Task: estimate the LDA result for SnVS₄ (R3m, no. 160) (same cell size and shape as SnMoS₄).
Answer: net magnetic moment 0.0 μB/atom

Task: estimate the PBEsol+SOC result for L21 MnCo₂Ti (same cell size and shape as MnCo₂Sn).
Answer: net magnetic moment 1.3 μB/atom

Task: estimate the LAK result for hexagonal FeGe (+3% (101̄0) biaxial strain).
Answer: net magnetic moment 1.3 μB/atom
Measurements on unstrained FeGe (cubic B20, P213) find a saturation moment per atom of 0.5 μB.

Q: What does LDA give for CrFe₂Pd₂ (I4/mmm, no. 139) (P = 1.5 GPa) (remark: doubtful: the result may owe much to the strain of another method's geometry)?
A: The net magnetic moment is 0.7 μB/atom.

Q: What does HSE06 give for LiFeF₄ (Cmmm, no. 65) (uniaxially strained by +1.6% along [100], zero transverse strain)?
A: The net magnetic moment is 0.0 μB/atom.

Q: What does PBEsol+SOC give for Fe2RuCd3 (P4/mmm)?
A: The net magnetic moment is 1.0 μB/atom.

Q: What does HSE06+D3(BJ) give for Cu2MoBr6 (R-3) (+2.4% biaxial strain in the (0001) plane, other dimensions held)?
A: The net magnetic moment is 0.2 μB/atom.

Task: estimate the HSE06 result for WVSe2Te2 (P3m1).
Answer: net magnetic moment 0.2 μB/atom

Task: estimate the HSE06 result for NiSiO₃ (R3̄, no. 148) (uniaxially strained by -2.25% along [0001], zero transverse strain).
Answer: net magnetic moment 0.4 μB/atom

Task: estimate the PBEsol result for Co₃AsTe₄ (I4̄2m, no. 121).
Answer: net magnetic moment 0.0 μB/atom

Q: What does optB88-vdW give for Na₂RuBr₆ (R3̄, no. 148)?
A: The net magnetic moment is 0.2 μB/atom.

Q: What does SCAN+rVV10 give for Na₂MnSnS₄ (I4̄, no. 82) (+1% (001) biaxial strain)?
A: The net magnetic moment is 0.0 μB/atom.

Task: estimate the MS-B86bl result for LiMn₃S₄F₂ (P3̄m1, no. 164).
Answer: net magnetic moment 1.2 μB/atom

Q: What does PBEsol+SOC give for Co₃PtAl₄ (R3, no. 146)?
A: The net magnetic moment is 0.1 μB/atom.

Task: estimate the HSE06 result for YCrO₃ (R3̄c, no. 167) (same cell size and shape as LaCrO₃).
Answer: net magnetic moment 0.6 μB/atom

Q: What does PBEsol give for CuAgMnSiTe₄ (I4̄, no. 82)?
A: The net magnetic moment is 0.6 μB/atom.